First-principles data

Pb$_{3}$STe$_{2}$ (P-3m1, no. 164) by SevenNet-l3i5 (machine-learned potential) -> single-crystal elastic constant C44 32.75 GPa, polycrystalline Poisson's ratio ν (Hill average) 0.284, isotropic aggregate V$_{P}$ 2.987 km/s, isotropic aggregate V$_{S}$ 1.641 km/s, Debye temperature from elastic wave velocities 170.7 K
Ru2P (Fm-3m) by DFT-PBEsol -> single-crystal elastic constant C44 34.29 GPa, polycrystalline Poisson's ratio ν (Hill average) 0.392, isotropic aggregate V$_{P}$ 6.161 km/s, isotropic aggregate V$_{S}$ 2.599 km/s, Debye temperature from elastic wave velocities 364.9 K
Na$_{3}$Cl$_{2}$I (P-6m2, no. 187) by MACE-MPA-0+D3(BJ) (machine-learned potential) -> single-crystal elastic constant C44 2.60 GPa
LiInTe$_{2}$ (lithium indium telluride) (P3m1, no. 156) by MACE-MPA-0 (machine-learned potential) -> single-crystal elastic constant C44 8.04 GPa, polycrystalline Poisson's ratio ν (Hill average) 0.300, isotropic aggregate V$_{P}$ 2.693 km/s, isotropic aggregate V$_{S}$ 1.440 km/s, Debye temperature from elastic wave velocities 148.2 K
Sc$_{2}$ZnO$_{4}$ (R3m, no. 160) by rigid-ion Morse (force field) -> single-crystal elastic constant C44 70.52 GPa, polycrystalline Poisson's ratio ν (Hill average) 0.351, isotropic aggregate V$_{P}$ 7.577 km/s, isotropic aggregate V$_{S}$ 3.626 km/s, Debye temperature from elastic wave velocities 524.6 K
cristobalite-type aluminum phosphate (I-4, no. 82) by MACE-MPA-0 (machine-learned potential) -> single-crystal elastic constant C44 17.63 GPa, polycrystalline Poisson's ratio ν (Hill average) 0.116, isotropic aggregate V$_{P}$ 5.135 km/s, isotropic aggregate V$_{S}$ 3.384 km/s, Debye temperature from elastic wave velocities 434.4 K; vs observed: AlPO4 (α-quartz type, P3121): Poisson's ratio = 0.09 (298 K, Hill average from single-crystal constants, ultrasonic pulse), longitudinal speed of sound = 5.29 km/s (298 K, Hill average from single-crystal constants, ultrasonic pulse), transverse speed of sound = 3.55 km/s (298 K, Hill average from single-crystal constants, ultrasonic pulse), Debye temperature = 492.5 K (298 K, from elastic constants, ultrasonic pulse)
MnFe2Pt9 (P4/mmm) by MACE-MPA-0 (machine-learned potential) -> single-crystal elastic constant C44 113.5 GPa
NiPd (P4/nmm, no. 129) by PET-OMat-S (machine-learned potential) -> single-crystal elastic constant C44 102.6 GPa, polycrystalline Poisson's ratio ν (Hill average) 0.339, isotropic aggregate V$_{P}$ 5.032 km/s, isotropic aggregate V$_{S}$ 2.482 km/s, Debye temperature from elastic wave velocities 351.9 K
In$_{2}$Ga$_{3}$AlN$_{6}$ (P3m1, no. 156) by PET-OMat-S (machine-learned potential) -> single-crystal elastic constant C44 97.73 GPa, polycrystalline Poisson's ratio ν (Hill average) 0.255, isotropic aggregate V$_{P}$ 6.878 km/s, isotropic aggregate V$_{S}$ 3.946 km/s, Debye temperature from elastic wave velocities 593.6 K
InScO$_{3}$ (P3m1, no. 156) by SevenNet-l3i5 (machine-learned potential) -> single-crystal elastic constant C44 59.04 GPa, polycrystalline Poisson's ratio ν (Hill average) 0.392, isotropic aggregate V$_{P}$ 5.299 km/s, isotropic aggregate V$_{S}$ 2.235 km/s, Debye temperature from elastic wave velocities 326.5 K
Al2CS (P3m1) by PET-OMAD-S (machine-learned potential) -> single-crystal elastic constant C44 43.52 GPa, polycrystalline Poisson's ratio ν (Hill average) 0.244, isotropic aggregate V$_{P}$ 8.201 km/s, isotropic aggregate V$_{S}$ 4.773 km/s, Debye temperature from elastic wave velocities 634.3 K
MoZr$_{2}$N$_{3}$ (P-3m1, no. 164) by PET-OMat-S (machine-learned potential) -> single-crystal elastic constant C44 171.9 GPa, polycrystalline Poisson's ratio ν (Hill average) 0.345, isotropic aggregate V$_{P}$ 6.850 km/s, isotropic aggregate V$_{S}$ 3.333 km/s, Debye temperature from elastic wave velocities 495.0 K
wurtzite indium nitride by DFT-r2SCAN -> single-crystal elastic constant C44 50.90 GPa, polycrystalline Poisson's ratio ν (Hill average) 0.320, H$_{V}$ (empirical estimate) 8.604 GPa, isotropic aggregate V$_{P}$ 5.612 km/s, isotropic aggregate V$_{S}$ 2.887 km/s, Debye temperature from elastic wave velocities 384.8 K; vs observed: Vickers hardness = 11.2 GPa, Debye temperature = 660 K (calorimetric, fit over narrow temperature range, heat capacity Debye fit); InN (P63mc): C44 = 55 GPa (film, grazing-incidence inelastic x-ray scattering)
MnCo$_{3}$ (P4/mmm, no. 123) by MEAM (force field) -> single-crystal elastic constant C44 111.1 GPa, polycrystalline Poisson's ratio ν (Hill average) 0.387, isotropic aggregate V$_{P}$ 5.376 km/s, isotropic aggregate V$_{S}$ 2.306 km/s, Debye temperature from elastic wave velocities 346.9 K
WMoN$_{2}$ (P-3m1, no. 164) by PET-OMAD-S (machine-learned potential) -> single-crystal elastic constant C44 294.8 GPa, polycrystalline Poisson's ratio ν (Hill average) 0.257, isotropic aggregate V$_{P}$ 7.007 km/s, isotropic aggregate V$_{S}$ 4.007 km/s, Debye temperature from elastic wave velocities 617.5 K
TaTe$_{4}$ (tantalum tetratelluride) (P4/mcc, no. 124) by DFT-r2SCAN -> single-crystal elastic constant C44 14.55 GPa, polycrystalline Poisson's ratio ν (Hill average) 0.243, isotropic aggregate V$_{P}$ 3.037 km/s, isotropic aggregate V$_{S}$ 1.769 km/s, Debye temperature from elastic wave velocities 187.7 K
NaSn2AsBr2 (P-6m2) by SevenNet-l3i5 (machine-learned potential) -> single-crystal elastic constant C44 5.85 GPa, polycrystalline Poisson's ratio ν (Hill average) 0.363, isotropic aggregate V$_{P}$ 2.872 km/s, isotropic aggregate V$_{S}$ 1.333 km/s, Debye temperature from elastic wave velocities 144.0 K
MgScInC (P-6m2, no. 187) by SevenNet-l3i5 (machine-learned potential) -> single-crystal elastic constant C44 15.69 GPa, polycrystalline Poisson's ratio ν (Hill average) 0.293, isotropic aggregate V$_{P}$ 4.510 km/s, isotropic aggregate V$_{S}$ 2.438 km/s, Debye temperature from elastic wave velocities 304.1 K
alpha-chromium by LAK -> single-crystal elastic constant C44 105.2 GPa, intraband plasma frequency ω$_{p}$ (isotropic average) 6.559 eV, ⟨ρλ⟩ (orientational average) 6.950 10⁻¹⁶ Ω m², polycrystalline Poisson's ratio ν (Hill average) 0.283, isotropic aggregate V$_{P}$ 7.720 km/s, isotropic aggregate V$_{S}$ 4.247 km/s; vs observed: C44 = 99 GPa (bcc, 298 K), Poisson's ratio = 0.21 (bcc), longitudinal speed of sound = 6.608 km/s (polycrystal, 293 K), transverse speed of sound = 3.992 km/s (298 K, quasi-isotropic)
HfZr5N6 (P-6m2) by PET-OMat-S (machine-learned potential) -> single-crystal elastic constant C44 112.5 GPa
In$_{2}$GaAs$_{3}$ (I-4m2, no. 119) by MACE-MPA-0 (machine-learned potential) -> single-crystal elastic constant C44 34.26 GPa, polycrystalline Poisson's ratio ν (Hill average) 0.314, H$_{V}$ (empirical estimate) 3.476 GPa, isotropic aggregate V$_{P}$ 4.030 km/s, isotropic aggregate V$_{S}$ 2.099 km/s, Debye temperature from elastic wave velocities 230.9 K
In$_{2}$GaAlSe$_{6}$ (P-6m2, no. 187) by MACE-MPA-0 (machine-learned potential) -> single-crystal elastic constant C44 22.46 GPa, polycrystalline Poisson's ratio ν (Hill average) 0.391, isotropic aggregate V$_{P}$ 3.793 km/s, isotropic aggregate V$_{S}$ 1.606 km/s, Debye temperature from elastic wave velocities 184.3 K
Pt (Fm-3m) by DFT-r2SCAN -> single-crystal elastic constant C44 55.74 GPa; vs observed: C44 = 76.5 GPa (single crystal, 300 K)
Cd$_{2}$SeTe (R-3m, no. 166) by SevenNet-0 (machine-learned potential) -> single-crystal elastic constant C44 17.85 GPa, polycrystalline Poisson's ratio ν (Hill average) 0.356, isotropic aggregate V$_{P}$ 3.363 km/s, isotropic aggregate V$_{S}$ 1.592 km/s, Debye temperature from elastic wave velocities 179.2 K
B1 lanthanum monotelluride by DFT-PBE -> single-crystal elastic constant C44 6.75 GPa, polycrystalline Poisson's ratio ν (Hill average) 0.341
TaNbO$_{4}$ (P-42$_{1}$m, no. 113) by MACE-MPA-0 (machine-learned potential) -> single-crystal elastic constant C44 69.13 GPa, polycrystalline Poisson's ratio ν (Hill average) 0.366, isotropic aggregate V$_{P}$ 6.710 km/s, isotropic aggregate V$_{S}$ 3.087 km/s, Debye temperature from elastic wave velocities 450.8 K
fcc lanthanum by DFT-PBEsol -> single-crystal elastic constant C44 24.27 GPa; vs observed: C44 = 18 GPa (fcc)
CuGeP$_{2}$ (I-42d, no. 122) by PET-OMat-S (machine-learned potential) -> single-crystal elastic constant C44 31.34 GPa
SnGe$_{2}$Si$_{2}$ (R3m, no. 160) by DFT-PBE (remark: doubtful) -> single-crystal elastic constant C44 38.77 GPa, polycrystalline Poisson's ratio ν (Hill average) 0.232, H$_{V}$ (empirical estimate) 5.980 GPa, isotropic aggregate V$_{P}$ 5.139 km/s, isotropic aggregate V$_{S}$ 3.036 km/s, Debye temperature from elastic wave velocities 343.6 K
InBNAs (P3m1, no. 156) by DFT-PBE -> single-crystal elastic constant C44 40.16 GPa, polycrystalline Poisson's ratio ν (Hill average) 0.260, isotropic aggregate V$_{P}$ 5.748 km/s, isotropic aggregate V$_{S}$ 3.274 km/s, Debye temperature from elastic wave velocities 436.2 K
rock-salt ScSb (Fm-3m) by DFT (LDA) -> single-crystal elastic constant C44 24.86 GPa, polycrystalline Poisson's ratio ν (Hill average) 0.276, isotropic aggregate V$_{P}$ 4.746 km/s, isotropic aggregate V$_{S}$ 2.642 km/s, Debye temperature from elastic wave velocities 304.7 K
HfVTaN$_{3}$ (P3m1, no. 156) by PET-OMat-S (machine-learned potential) -> single-crystal elastic constant C44 167.4 GPa, polycrystalline Poisson's ratio ν (Hill average) 0.315, isotropic aggregate V$_{P}$ 5.810 km/s, isotropic aggregate V$_{S}$ 3.022 km/s, Debye temperature from elastic wave velocities 460.1 K